First-principles data

HSE06 hybrid DFT run on orthorhombic Ti3GeO8 in C222 finished: lattice thermal conductivity along a at 300 K by the Boltzmann equation in HSE06 = 13.24 W/(m K), lattice thermal conductivity along b at 300 K by the Boltzmann equation in HSE06 = 9.38 W/(m K), lattice thermal conductivity along c at 300 K by the Boltzmann equation in HSE06 = 13.13 W/(m K), free path beyond which half of the heat is carried at 300 K by the Boltzmann equation in HSE06 = 40.7 nm, mean lattice thermal conductivity with one isotope of each element at 300 K by the Boltzmann equation in HSE06 = 11.99 W/(m K), share of the heat-carrying phonons' scattering that is by four-phonon collisions at 300 K by the Boltzmann equation in HSE06 = 6.0 %
r2SCAN meta-GGA run on inverse spinel NiGa2O4 in Imma finished: formation energy = -1.86 eV/atom
r2SCAN+rVV10 run on (20-1)-oriented monoclinic Y2GeO5 surface in C2/c finished: surface energy = 1.16 J/m2
HSE06 hybrid DFT run on rhombohedral AlSiTe in R-3m finished: calculated band gap = 1.54 eV
r2SCAN+rVV10 run on Y2Ga in Pnma, (010) surface finished: work function = 3.43 eV
r2SCAN with independent particles and HSE06's gap, at 589 nm run on BIBO (BiB3O6) finished: birefringence at 589 nm, if that lies below the direct gap = 0.119, refractive index at 589 nm, if that lies below the direct gap = 1.80
r2SCAN meta-GGA run on matlockite-type BaBrF in P4/nmm finished: volume = 25.5 Å³/atom [observed: volume 25.20 Å³/atom (diffraction)]
Boltzmann equation in r2SCAN run on Sm2MoO6 in C2/c finished: share of the lattice thermal conductivity that is tunnelling between modes at 300 K by the Boltzmann equation in r2SCAN = 18.63 %, ratio of the best direction's lattice thermal conductivity to the worst's at 300 K by the Boltzmann equation in r2SCAN = 1.41, lattice thermal conductivity in r2SCAN at 300 K in the worst direction = 2.36 W/(m K), mean width of the phonons, as a share of their frequency, at 300 K by the Boltzmann equation in r2SCAN = 2.36 %, mean lattice thermal conductivity at 300 K by the Boltzmann equation in r2SCAN = 2.76 W/(m K)
r2SCAN meta-GGA run on cubic Ti6GaSb in Pm-3 finished: shear modulus = 57 GPa, Young's modulus = 148 GPa
r2SCAN meta-GGA run on tetragonal ordered In0.75Al0.25P in I-42m finished: magnetic moment = 0.00 μB/atom
r2SCAN+rVV10 run on rhombohedral Cs2RbAg3P2 in R-3m finished: magnetic moment = 0.00 μB/atom
r2SCAN+D4 run on monoclinic ScSbS3 in P21/m finished: shear modulus = 19 GPa, Young's modulus = 47 GPa
r2SCAN, intrinsic part, bands filled at 300 K run on HgPd4Te3 in Imm2 finished: spin Hall conductivity in r2SCAN with the spin along its own flow = 235 ħ/e S/cm, spin Hall conductivity in r2SCAN = 196 ħ/e S/cm
r2SCAN meta-GGA run on tetragonal HfGeSe in P4/nmm finished: formation energy = -1.05 eV/atom
r2SCAN+U run on triclinic perovskite BiNiO3 finished: formation energy = -1.19 eV/atom
PBE0 run on Na2Sc(CO3)(PO4) in P21/m (remark: without LO-TO splitting) finished: highest zone-center phonon = 1686 cm-1
r2SCAN, harmonic run on monoclinic ordered Sc0.25Al0.75N in Cm finished: lowest optical phonon at Γ (negative if imaginary) by r2SCAN = 202 cm⁻¹, highest phonon at Γ without the LO shift by r2SCAN = 751 cm⁻¹, lowest phonon among the waves that double the cell (negative if imaginary) by r2SCAN = 127 cm⁻¹, most imaginary phonon (negative, or 0 if there is none) by r2SCAN = 0 cm⁻¹, top of the phonon spectrum by r2SCAN = 869 cm⁻¹, mean phonon frequency by r2SCAN = 484 cm⁻¹
r2SCAN+U run on triclinic MgV5O12 in P1 finished: free path beyond which half of the heat is carried at 300 K by the Boltzmann equation in r2SCAN+U = 10.1 nm, share of the heat-carrying phonons' scattering that is by four-phonon collisions at 300 K by the Boltzmann equation in r2SCAN+U = 24.7 %, share of the lattice thermal conductivity in r2SCAN+U at 300 K that is left in grains of 50 nm = 77.3 %
the Boltzmann equation for a metal (r2SCAN, scaled by Ziman's formula, with PBEsol's spin-orbit correction) run on hexagonal BaInSn in P63/mmc finished: phonon-limited resistivity at 77 K by Ziman's formula = 26.80 μΩ cm
r2SCAN meta-GGA run on tetragonal MnNi6As in P4/mmm finished: shear modulus = 88 GPa, Young's modulus = 228 GPa
HSE06 hybrid DFT run on trigonal TmAgTe2 in P-3m1 (remark: 4f levels left out) finished: calculated band gap = 1.27 eV
r2SCAN+rVV10 run on trigonal ordered In0.5Ga0.5Se0.5S0.5 in P-3m1 finished: magnetic moment = 0.00 μB/atom
perturbation theory (r2SCAN) run on monoclinic ordered ZnSiSb0.5P1.5 in C2 finished: electronic permittivity, as AMSET was given it = 10.9
HSE06 hybrid DFT run on trigonal CaMg2As2 in P-3m1 finished: calculated band gap = 1.91 eV
Boltzmann equation in r2SCAN run on trigonal Mg3SeS2 in P-3m1, temperature: 300 finished: mean lattice thermal conductivity at 300 K by the Boltzmann equation in r2SCAN = 5.72 W/(m K), lattice thermal conductivity in its worst direction at 300 K by the Boltzmann equation in r2SCAN = 5.00 W/(m K), ratio of the best direction's lattice thermal conductivity to the worst's at 300 K by the Boltzmann equation in r2SCAN = 1.22, mean width of the phonons, as a share of their frequency, at 300 K by the Boltzmann equation in r2SCAN = 1.88 %, share of the lattice thermal conductivity that is tunnelling between modes at 300 K by the Boltzmann equation in r2SCAN = 5.16 %
r2SCAN meta-GGA run on rhombohedral Mg3TeO6 in R-3, gap: HSE06, wavelength: 193, thickness: 500 finished: calculated Kane energy of the transition across the least direct gap = 0.00 eV
phonons alone in r2SCAN, at 300 K run on trigonal Sc3GeS2 in P-3m1, spin-orbit: if heavy finished: phonon-limited resistivity at 300 K = 35.98 μΩ cm, mean free path of electrons at 300 K in r2SCAN, with any correction for spin-orbit coupling = 5.8 nm
HSE06 hybrid DFT run on HgBeSe2 in I-42d finished: calculated least direct gap = 1.86 eV, calculated band gap with spin-orbit coupling = 1.76 eV
r2SCAN+rVV10 run on trigonal Rb3V5O14 in P31m finished: volume = 15.2 Å³/atom [observed: volume 15.78 Å³/atom (293 K, diffraction)]
Boltzmann equation in r2SCAN run on orthorhombic ZnInON in Pca21 finished: share of the lattice thermal conductivity that is tunnelling between modes at 300 K by the Boltzmann equation in r2SCAN = 1.07 %, ratio of the best direction's lattice thermal conductivity to the worst's at 300 K by the Boltzmann equation in r2SCAN = 1.20, lattice thermal conductivity in its worst direction at 300 K by the Boltzmann equation in r2SCAN = 22.83 W/(m K), mean width of the phonons, as a share of their frequency, at 300 K by the Boltzmann equation in r2SCAN = 0.80 %, mean lattice thermal conductivity in r2SCAN at 300 K = 25.0 W/(m K)
r2SCAN meta-GGA run on CaGeO3 wollastonite finished: density = 3.69 g/cm³, energy above competing phases = 12 meV/atom, cohesive energy = 5.42 eV/atom [observed: density 3.75 g/cm³ (wollastonite type)]
Boltzmann equation in r2SCAN+rVV10 run on cubic ordered InSb0.75As0.25 in P-43m finished: share of the lattice thermal conductivity that is tunnelling between modes at 300 K by the Boltzmann equation in r2SCAN = 1.00 %, mean width of the phonons, as a share of their frequency, at 300 K by the Boltzmann equation in r2SCAN = 1.20 %